At the GGA-PBE level, monoclinic B₆AlSb₇ (Cm, no. 8) ([100] axis strained uniaxially by +2.4%) shows a cell length a of 17.16 angstrom, a b-axis lattice constant of 3.794 angstrom, a lattice constant c of 9.401 angstrom, a density ρ of 5.558 g/cm3, a mean nearest-neighbor separation of 2.326 angstrom and a minimum distance from Sb to its nearest neighbors of 2.293 angstrom. According to GGA-PBE, orthorhombic SnGeO₄ (Pmn2₁, no. 31) ((010) in-plane biaxial strain of -2%) has a cell length a of 3.032 angstrom, a b-axis lattice constant of 9.563 angstrom, a lattice constant c of 4.542 angstrom, a density ρ of 6.440 g/cm3, a mean nearest-neighbor separation of 1.958 angstrom and a minimum distance from O to its nearest neighbors of 1.916 angstrom. At the GGA-PBE level, tetragonal RuNiAl₂ (P4/mmm, no. 123) ([001] axis strained uniaxially by +0.8%) shows a cell length a of 2.997 angstrom, a lattice constant c of 5.766 angstrom, a density ρ of 6.854 g/cm3, a mean nearest-neighbor separation of 2.563 angstrom, a minimum distance from Ru to its nearest neighbors of 2.563 angstrom and a maximum first-shell Ru–neighbour separation r_max of 2.997 angstrom. At the r²SCAN level, orthorhombic TiVGe₄ (F222, no. 22) ([010] axis strained uniaxially by +1%) shows a cell length a of 4.921 angstrom, a b-axis lattice constant of 8.592 angstrom, a lattice constant c of 8.647 angstrom, a density ρ of 7.072 g/cm3, a mean nearest-neighbor separation of 2.586 angstrom and a minimum distance from V to its nearest neighbors of 2.593 angstrom. According to rev-vdW-DF2, ScB2N3 (Cmcm) (at 4 GPa) has a cell length a of 2.692 angstrom, a b-axis lattice constant of 15.74 angstrom, a lattice constant c of 5.144 angstrom, a density ρ of 3.309 g/cm3, a mean nearest-neighbor separation of 1.537 angstrom and an average nearest-neighbor distance at the 3-coordinate Sc site of 2.017 angstrom. According to GGA-PBE, orthorhombic Nb₄CN₃ (Pmm2, no. 25) (under 9 GPa pressure) has a cell length a of 2.956 angstrom, a b-axis lattice constant of 5.694 angstrom, a lattice constant c of 5.110 angstrom, a density ρ of 8.218 g/cm3, a mean nearest-neighbor separation of 2.213 angstrom and a minimum distance from Nb to its nearest neighbors of 2.207 angstrom. At the GGA-PBEsol level, monoclinic K₂TaNbO₆ (Pm, no. 6) ([001] axis strained uniaxially by +3%) shows a cell length a of 3.968 angstrom, a b-axis lattice constant of 3.960 angstrom, a lattice constant c of 8.227 angstrom, a density ρ of 5.755 g/cm3, a mean nearest-neighbor separation of 2.092 angstrom and a minimum distance from O to its nearest neighbors of 1.872 angstrom. At the GGA-PBE level, orthorhombic AuIn₄ (Ccce, no. 68) shows a cell length a of 6.423 angstrom, a b-axis lattice constant of 12.39 angstrom, a lattice constant c of 6.547 angstrom, a density ρ of 8.369 g/cm3, a mean nearest-neighbor separation of 2.903 angstrom and a minimum distance from Au to its nearest neighbors of 2.903 angstrom. According to GGA-PBE, monoclinic MgCoO₂ (Cm, no. 8) ((100) in-plane biaxial strain of +0.5%) has a cell length a of 5.625 angstrom, a b-axis lattice constant of 3.291 angstrom, a lattice constant c of 5.181 angstrom, a density ρ of 3.991 g/cm3, a mean nearest-neighbor separation of 1.959 angstrom and a minimum distance from Co to its nearest neighbors of 1.952 angstrom. According to GGA-PBE, Mg2GeSiN4 (Pc) (+1.5% uniaxial strain along [001]) has a cell length a of 5.116 angstrom, a b-axis lattice constant of 6.544 angstrom, a lattice constant c of 5.502 angstrom, a density ρ of 3.702 g/cm3, a mean nearest-neighbor separation of 1.872 angstrom and a minimum distance from Ge to its nearest neighbors of 1.857 angstrom. According to GGA-PBEsol, ZrMoN2 (P-6m2) (at 2.5 GPa) has a cell length a of 2.969 angstrom, a lattice constant c of 5.553 angstrom, a density ρ of 8.430 g/cm3, a mean nearest-neighbor separation of 2.171 angstrom, a minimum distance from Mo to its nearest neighbors of 2.135 angstrom and a maximum first-shell Mo–neighbour separation r_max of 2.135 angstrom. According to GGA-PBEsol, tetragonal TiVO₄ (I4̄m2, no. 119) ((110) in-plane biaxial strain of -2.4%) has a cell length a of 3.746 angstrom, a lattice constant c of 9.138 angstrom, a density ρ of 4.222 g/cm3, a mean nearest-neighbor separation of 1.903 angstrom, a minimum distance from V to its nearest neighbors of 1.896 angstrom and a maximum first-shell V–neighbour separation r_max of 1.911 angstrom. At the GGA-PBE level, monoclinic Sr₂InSbN₄ (C2/m, no. 12) ((001) in-plane biaxial strain of +1.5%) shows a cell length a of 11.96 angstrom, a b-axis lattice constant of 3.510 angstrom, a lattice constant c of 5.914 angstrom, a density ρ of 6.386 g/cm3, a mean nearest-neighbor separation of 2.336 angstrom and a minimum distance from In to its nearest neighbors of 2.341 angstrom. According to GGA-PBEsol, rhombohedral Ga₆AlN₃As₄ (R3m, no. 160) ((0001) in-plane biaxial strain of +2%) has a cell length a of 3.731 angstrom, a lattice constant c of 62.96 angstrom, a density ρ of 5.166 g/cm3, a mean nearest-neighbor separation of 2.168 angstrom, a minimum distance from N to its nearest neighbors of 1.923 angstrom and a maximum first-shell N–neighbour separation r_max of 2.218 angstrom. At the PBE+U level, hexagonal Na₂Mn₃RuO₈ (P6₃mc, no. 186) shows a cell length a of 6.180 angstrom and a lattice constant c of 10.03 angstrom. According to r²SCAN, rhombohedral K₄ZnP₂ (R3̄m, no. 166) has a cell length a of 5.631 angstrom, a lattice constant c of 26.10 angstrom, a density ρ of 1.972 g/cm3, a mean nearest-neighbor separation of 2.828 angstrom, a minimum distance from Zn to its nearest neighbors of 2.194 angstrom and a maximum first-shell Zn–neighbour separation r_max of 2.194 angstrom. Measurements on it find a = 5.664 Å (single crystal, single-crystal X-ray diffraction). According to GGA-PBEsol, trigonal Zn₄Se₃Te (P3m1, no. 156) has a cell length a of 4.058 angstrom, a lattice constant c of 13.34 angstrom, a density ρ of 5.466 g/cm3 and a mean nearest-neighbor separation of 2.463 angstrom. At the GGA-PBEsol level, orthorhombic Si₂CGe (Pmn2₁, no. 31) ((001) in-plane biaxial strain of +1.5%) shows a cell length a of 3.348 angstrom, a b-axis lattice constant of 6.495 angstrom, a lattice constant c of 5.547 angstrom, a density ρ of 3.877 g/cm3, a mean nearest-neighbor separation of 2.040 angstrom and a minimum distance from C to its nearest neighbors of 1.936 angstrom. According to GGA-PBEsol, trigonal MgCd₂ZnS₄ (P3m1, no. 156) ([112̄0] axis strained uniaxially by -3.6%) has a cell length a of 4.013 angstrom, a lattice constant c of 13.26 angstrom, a density ρ of 4.086 g/cm3, a mean nearest-neighbor separation of 2.410 angstrom, a minimum distance from Mg to its nearest neighbors of 2.428 angstrom and a maximum first-shell Mg–neighbour separation r_max of 2.438 angstrom. At the GGA-PBE level, cubic Cr₃Co₂Si (Fd3̄m, no. 227) shows a cell length a of 10.35 angstrom. At the r²SCAN level, orthorhombic Ti₂N₂O (Cmc2₁, no. 36) shows a cell length a of 10.06 angstrom, a b-axis lattice constant of 6.018 angstrom, a lattice constant c of 5.428 angstrom, a density ρ of 2.825 g/cm3, a mean nearest-neighbor separation of 1.851 angstrom and a minimum distance from N to its nearest neighbors of 1.901 angstrom. At the GGA-PBEsol level, AlB2-type YSi₂ ((0001) in-plane biaxial strain of +3%) shows a cell length a of 4.192 angstrom, a lattice constant c of 3.807 angstrom, a density ρ of 4.159 g/cm3, a mean nearest-neighbor separation of 2.640 angstrom, a minimum distance from Y to its nearest neighbors of 3.079 angstrom and a maximum first-shell Y–neighbour separation r_max of 3.079 angstrom. Experimentally, unstrained YSi2 (P6/mmm) has a = 3.85, c = 4.14 Å (diffraction). Experimentally, unstrained YSi2 (hexagonal, P6/mmm) has a density of 4.265 g/cm³ (X-ray). According to GGA-PBEsol, a sheet of GeSe (+2.4% uniaxial strain along a shortest lattice vector) has a cell length a of 4.039 angstrom, a b-axis lattice constant of 3.983 angstrom, a mean nearest-neighbor separation of 2.497 angstrom, a thickness between the outermost atoms of 2.651 angstrom, a minimum distance from Ge to its nearest neighbors of 2.497 angstrom and a maximum first-shell Ge–neighbour separation r_max of 2.705 angstrom. According to GGA-PBEsol, rock-salt PbTe (Fm-3m) has a cell length a of 6.429 angstrom, a density ρ of 8.367 g/cm3 and a mean nearest-neighbor separation of 3.215 angstrom. In experiments on it, a = 6.46 Å (single crystal, 300 K) and the density is 8.16 g/cm³ (given as specific gravity).